Simulation summary

| compound | space group | system | experiment | theory | remark | result |
|---|---|---|---|---|---|---|
| trigonal NiCuAl | P3m1, #156 | - | - | MACE-MPA-0 (machine-learned potential) | - | formation energy per atom -0.2 eV per atom |
| B2 MgTl | Pm-3m, #221 | - | volume = 23.88 Å³/atom (diffraction) | DFT-r2SCAN | - | volume per atom 24 A^3/atom |
| rutile ZnF2 | - | +3% biaxial strain in the (001) plane, other dimensions held | - | PET-OMAD-S (machine-learned potential) | - | ΔE vs. the undeformed cell 12.50 meV per atom; mean in-plane normal stress in the tension-positive convention 5.191 GPa |
| CsAu | Pm-3m | - | - | DFT-r2SCAN | - | mh* (harmonic average over directions) 0.183 mₑ |
| hexagonal La2O2S | P-3m1, #164 | at 8 GPa | - | DFT (LDA) | - | theoretical bandgap 3.0 eV |
| Tl | P63/mmc | at 1 GPa | Tl (P63/mmc) at ambient pressure: volume = 28.57 Å³/atom (297 K, diffraction) | DFT-PBE | - | volume per atom 31 A^3/atom |
| trigonal CaMg2Sb2 | P-3m1, #164 | - | - | GLLB-SC | - | theoretical bandgap 1.7 eV |
| fluorite-type LaH2 | Fm-3m, #225 | +1% biaxial strain in the (001) plane | - | SevenNet-0 (machine-learned potential) | without LO-TO splitting | highest phonon wavenumber at q = 0 (without LO–TO splitting) 668 cm^-1 |
| tetragonal ScAlN2 | P-4m2, #115 | +0.75% biaxial strain in the (100) plane | - | DFT-PBE | - | volume per atom 13 A^3/atom |
| tetragonal BaO2 | I4/mmm, #139 | +4.5% shear strain between [110] and [001] | - | DFT-r2SCAN | - | ΔE vs. the undeformed cell 3.315 meV per atom; shear stress 1.403 GPa |
| tetragonal LaC2 | I4/mmm, #139 | on the lattice of CaC2 | - | DFT-r2SCAN | - | mean nearest-neighbor separation 1.710 Å; mean bond length between the La site and its 10 nearest neighbours 2.762 Å |
| KNO3-III | - | at 8 GPa | KNO3 (R3m) at ambient pressure: volume = 15.92 Å³/atom (diffraction) | DFT-PBEsol | - | volume per atom 12 A^3/atom |
| wurtzite ZnTe | P63mc | - | a = 4.27, c = 6.99 Å (diffraction); ZnTe (F-43m): density = 5.72 g/cm³ | DFT-PBEsol | - | theoretical density 5.731 g/cm^3; mean nearest-neighbor separation 2.627 Å; lattice constant a 4.281 Å; cell length c 7.046 Å; minimum nearest-neighbour distance for Zn 2.627 Å |
| tetragonal InAlP2 | P-4m2, #115 | +1.6% biaxial strain in the (100) plane | - | PET-OMat-S (machine-learned potential) | - | volume per atom 24 A^3/atom |
| BaAlSiH | P3m1 | - | - | PET-OMAD-S (machine-learned potential) | - | C44 41.26 GPa; maximum zone-centre vibrational frequency of the computational cell 1211 cm^-1; isotropic Poisson ratio (VRH) 0.200; longitudinal wave velocity of the polycrystalline aggregate 4.998 km s⁻¹; vt (polycrystal) 3.059 km s⁻¹; Debye temperature derived from elastic moduli 368.3 K |
| tetragonal Ge2Si | I41/amd, #141 | +1% biaxial strain in the (001) plane | - | LAK | - | ΔE vs. the undeformed cell 2.136 meV per atom; mean in-plane normal stress in the tension-positive convention 1.486 GPa |